Simulation summary

BeCN₂ [I4̄m2, #119] by LDA (remark: without LO-TO splitting) → highest phonon wavenumber at q = 0 (without LO–TO splitting) 2163 cm^-1
niobium monosulfide [P6̄m2, #187], biaxial ε_∥ = +2%, (101̄0) plane by r²SCAN (remark: without LO-TO splitting) → highest phonon wavenumber at q = 0 (without LO–TO splitting) 342 cm^-1
BeTe [P42/mnm] by r²SCAN+D4 (remark: without LO-TO splitting) → highest phonon wavenumber at q = 0 (without LO–TO splitting) 510 cm^-1; vs measured: BeTe (F-43m): highest zone-centre phonon 461 cm⁻¹ (film, Raman scattering)
Zn₄SSeTe₂ [Cm, #8], -3% strain applied along the [010] axis by GGA-PBEsol (remark: without LO-TO splitting) → highest phonon wavenumber at q = 0 (without LO–TO splitting) 301 cm^-1
Hg₃S₂Se [P6₃mc, #186] by PET-MAD-S 1.6 (machine-learned potential) (remark: without LO-TO splitting) → highest phonon wavenumber at q = 0 (without LO–TO splitting) 265 cm^-1
AgAlSiSe₄ [I4̄, #82] by PET-OMAD-S (machine-learned potential) (remark: without LO-TO splitting) → highest phonon wavenumber at q = 0 (without LO–TO splitting) 416 cm^-1
rock salt strontium oxide, P = 8 GPa by GGA-PBEsol (remark: without LO-TO splitting) → highest phonon wavenumber at q = 0 (without LO–TO splitting) 250 cm^-1; vs measured: SrO (Fm-3m) at ambient pressure: highest zone-centre phonon 224 cm⁻¹
Hg₄SnS₄Te [R3m, #160] by GGA-PBEsol (remark: without LO-TO splitting) → highest phonon wavenumber at q = 0 (without LO–TO splitting) 217 cm^-1
Sn4SSe2Te [R3m] by PET-OMAD-S (machine-learned potential) (remark: without LO-TO splitting) → highest phonon wavenumber at q = 0 (without LO–TO splitting) 190 cm^-1
MgY2SiN4 [I-42m] by GGA-PBEsol (remark: without LO-TO splitting) → highest phonon wavenumber at q = 0 (without LO–TO splitting) 735 cm^-1
ZrCo₂Sb₂ [I4/mmm, #139] by HSE12 (remark: doubtful: it relaxed to a cell whose proportions differ from the given one's by over 8%; without LO-TO splitting) → highest phonon wavenumber at q = 0 (without LO–TO splitting) 256 cm^-1
Sc₂YAlN₄ [P3m1, #156], fixed Sc₂InAlN₄ cell by GGA-PBEsol (remark: without LO-TO splitting) → highest phonon wavenumber at q = 0 (without LO–TO splitting) 742 cm^-1
K₂Be₂PAs [P6̄m2, #187] by PET-OMat-S (machine-learned potential) (remark: without LO-TO splitting) → highest phonon wavenumber at q = 0 (without LO–TO splitting) 572 cm^-1
molybdenum trioxide [P6₃, #173], +2.4% biaxial strain parallel to (101̄0), zero out-of-plane strain by GGA-PBEsol (remark: without LO-TO splitting) → highest phonon wavenumber at q = 0 (without LO–TO splitting) 958 cm^-1; vs measured: unstrained MoO3 (Pnma): highest zone-centre phonon 996 cm⁻¹ (298 K, b_u Mo-O stretch, infrared)
CdHgS2 [R3m] by GGA-PBEsol (remark: without LO-TO splitting) → highest phonon wavenumber at q = 0 (without LO–TO splitting) 291 cm^-1
LiH₂N [P4̄2₁m, #113] by rVV10 (remark: without LO-TO splitting) → highest phonon wavenumber at q = 0 (without LO–TO splitting) 3306 cm^-1; vs measured: LiH2N (I-4): highest zone-centre phonon 3310 cm⁻¹ (powder, FT-IR transmission)
AgMg₂AlS₄ [I4̄2m, #121] by r²SCAN (remark: without LO-TO splitting) → highest phonon wavenumber at q = 0 (without LO–TO splitting) 436 cm^-1
antifluorite lithium telluride, -1.5% biaxial strain parallel to (001), zero out-of-plane strain by LC-ωPBE (remark: without LO-TO splitting) → highest phonon wavenumber at q = 0 (without LO–TO splitting) 337 cm^-1
MnFe2Ga [Fm-3m] by GGA-PBEsol (remark: not the ground state; without LO-TO splitting) → highest phonon wavenumber at q = 0 (without LO–TO splitting) 288 cm^-1
TaMnIr₂ [I4̄m2, #119] by PET-OMat-S (machine-learned potential) (remark: not the ground state; without LO-TO splitting) → highest phonon wavenumber at q = 0 (without LO–TO splitting) 224 cm^-1
InAl₂P₂Sb [I4̄m2, #119] by PET-OMat-S (machine-learned potential) (remark: without LO-TO splitting) → highest phonon wavenumber at q = 0 (without LO–TO splitting) 379 cm^-1
HfVSn [I4/mmm, #139] by r²SCAN (remark: without LO-TO splitting) → highest phonon wavenumber at q = 0 (without LO–TO splitting) 280 cm^-1
AuSeH [P1̄, #2] by HSE06+D3(BJ) (remark: without LO-TO splitting) → highest phonon wavenumber at q = 0 (without LO–TO splitting) 4107 cm^-1
Cs₂SnCl₄Br₂ [I4/mmm, #139] by HSE (remark: without LO-TO splitting) → highest phonon wavenumber at q = 0 (without LO–TO splitting) 293 cm^-1
Y3GaAlN5 [R3m] by GGA-PBEsol (remark: without LO-TO splitting) → highest phonon wavenumber at q = 0 (without LO–TO splitting) 753 cm^-1
Sc2O2S [P-3m1], -3% uniaxial strain along [0001] by r²SCAN (remark: without LO-TO splitting) → highest phonon wavenumber at q = 0 (without LO–TO splitting) 531 cm^-1
Ca₂Mn₂Ge₂C [C2/m, #12] by PET-OMat-S (machine-learned potential) (remark: without LO-TO splitting) → highest phonon wavenumber at q = 0 (without LO–TO splitting) 623 cm^-1
HgZn₄S₄Se [Imm2, #44] by PET-OMat-S (machine-learned potential) (remark: without LO-TO splitting) → highest phonon wavenumber at q = 0 (without LO–TO splitting) 304 cm^-1
Ba₂CN₂I₂ [C2/m, #12] by r²SCAN (remark: without LO-TO splitting) → highest phonon wavenumber at q = 0 (without LO–TO splitting) 2017 cm^-1
TaCuNi [P63/mmc] by HISS (remark: without LO-TO splitting) → highest phonon wavenumber at q = 0 (without LO–TO splitting) 248 cm^-1
Ca₂GaIO₆ [R3, #146] by HSE (remark: without LO-TO splitting) → highest phonon wavenumber at q = 0 (without LO–TO splitting) 751 cm^-1
Ta₂Zr₂GeSi [P4mm, #99] by PET-MAD-S 1.6 (machine-learned potential) (remark: without LO-TO splitting) → highest phonon wavenumber at q = 0 (without LO–TO splitting) 381 cm^-1